Simulation summary

In experiments on AlO(OH) (boehmite, Cmcm), the formation enthalpy is -1000 kJ/mol (298 K). According to LDA, AlO(OH) (Pmn21) has a formation energy from the elements of -2.66 eV/atom.

According to vdW-DF3-opt2, CoLaGe3 (I4mm) has a formation energy from the elements of -0.64 eV/atom.

As measured, AlI3 (P21/c) has a formation enthalpy of -313.8 kJ/mol (298.15 K, evaluated thermochemical table). At the HSE06 level, AlI3 (P2_1/c) shows a formation energy from the elements of -0.79 eV/atom.

At the PBE level, chalcopyrite LiGaTe2 (I-42d) shows a formation energy from the elements of -0.63 eV/atom.

According to LDA, Nb2Sr2O7 (Cmc2_1) has a formation energy from the elements of -3.28 eV/atom.

According to HSEsol, GaCoFe2 (F-43m) has a formation energy from the elements of -0.10 eV/atom.

In experiments on AlAs (F-43m), the formation enthalpy is -28 kcal/mol. At the r²SCAN+rVV10 level, zinc-blende AlAs shows a formation energy from the elements of -0.61 eV/atom.

At the HSE06 level, monoclinic GaTlSe2 (remark: it relaxed far from the starting structure) shows a formation energy from the elements of -0.68 eV/atom.

According to r²SCAN+D3, La2ZrS5 (Pnma) has a formation energy from the elements of -2.34 eV/atom.

According to BEEF-vdW, with its ensemble's spread, Ag2Sc (I4/mmm) has a formation energy from the elements of -0.27 eV/atom.

When Na2SiO3 (Cmc21) is measured, the formation enthalpy is -1554.9 kJ/mol, or -2.6859 eV/atom (298 K). According to optB88-vdW, Na2SiO3 (Cmc2_1) has a formation energy from the elements of -2.54 eV/atom.

According to PBE, hexagonal GaPtMn has a formation energy from the elements of -0.43 eV/atom.

In the lab, NiS (P63/mmc) shows a formation enthalpy of -92.8 kJ/mol (NiAs type, 298 K). According to PBEsol, alpha-NiS has a formation energy from the elements of -0.38 eV/atom.

According to AM05, Nowotny chimney-ladder Mn15Si26 has a formation energy from the elements of -0.60 eV/atom.

As measured, HfSi (Pnma) has a formation enthalpy of -142 kJ/mol (298 K). At the SCAN level, FeB-type HfSi (Pnma) shows a formation energy from the elements of -0.80 eV/atom.

At the r²SCAN0 level, CaTe2O5 (P2_1/c) shows a formation energy from the elements of -1.72 eV/atom.

Experimentally, ZnSe (F-43m) has a formation enthalpy of -163 kJ/mol (298 K). At the PBE level, cubic ZnSe shows a formation energy from the elements of -0.71 eV/atom.

According to r²SCAN+D4, CsCl-type AuTm has a formation energy from the elements of -0.96 eV/atom.

In experiments on Cu2GeS3 (Cc), the formation enthalpy is -213.7 kJ/mol, or -0.3691 eV/atom (298 K, EMF). According to r²SCANh, monoclinic Cu2GeS3 (Cc) has a formation energy from the elements of -0.45 eV/atom.

According to revPBE+D3, Hf3Ge2 (P4/mbm) has a formation energy from the elements of -0.81 eV/atom.

Experimentally, PdSc (Pm-3m) has a formation enthalpy of -179 kJ/mol. According to r2SCAN, CsCl-type PdSc has a formation energy from the elements of -0.91 eV/atom.

According to optB88-vdW, InBiBa2S5 (Cmc2_1) has a formation energy from the elements of -1.41 eV/atom.

According to r²SCAN0, Mo3Mn2O8 (P6_3mc) has a formation energy from the elements of -2.15 eV/atom.

At the HSEsol level, Ti10SrBa9O30 (P4) shows a formation energy from the elements of -3.35 eV/atom.

Measurements on TiF3 (R-3c) find a formation enthalpy of -1412.1 kJ/mol (298 K). According to r2SCAN, rhombohedral TiF3 (R-3c) has a formation energy from the elements of -3.63 eV/atom.

According to PBEsol, perovskite CuKF3 (I4/mcm) has a formation energy from the elements of -2.09 eV/atom.

According to BLYP, Mg2GeSe4 (Pnma) has a formation energy from the elements of -0.88 eV/atom.

As measured, Li2CO3 (C2/c) has a formation enthalpy of -1215.9 kJ/mol, or -2.1003 eV/atom (298 K). According to PBE+D3, zabuyelite (Li2CO3) (C2/c) has a formation energy from the elements of -1.96 eV/atom.

In experiments on Co3Nb (phase not stated), the formation enthalpy is -14.1 kcal/mol (298 K). At the B3LYP level, Co3Nb (P6_3mc) shows a formation energy from the elements of 0.03 eV/atom.

At the vdW-DF-cx level, spinel Cr2CdO4 shows a formation energy from the elements of -1.81 eV/atom.

When Pd3Gd (Pm-3m) is measured, the formation enthalpy is -319 kJ/mol (powder, direct synthesis calorimetry). According to LAK, Pd3Gd (Pm-3m) has a formation energy from the elements of -0.77 eV/atom.

Experimentally, CoAl (Pm-3m) has a formation enthalpy of -26.4 kcal/mol (298 K). At the r2SCAN level, B2 CoAl (Pm-3m) shows a formation energy from the elements of -0.52 eV/atom.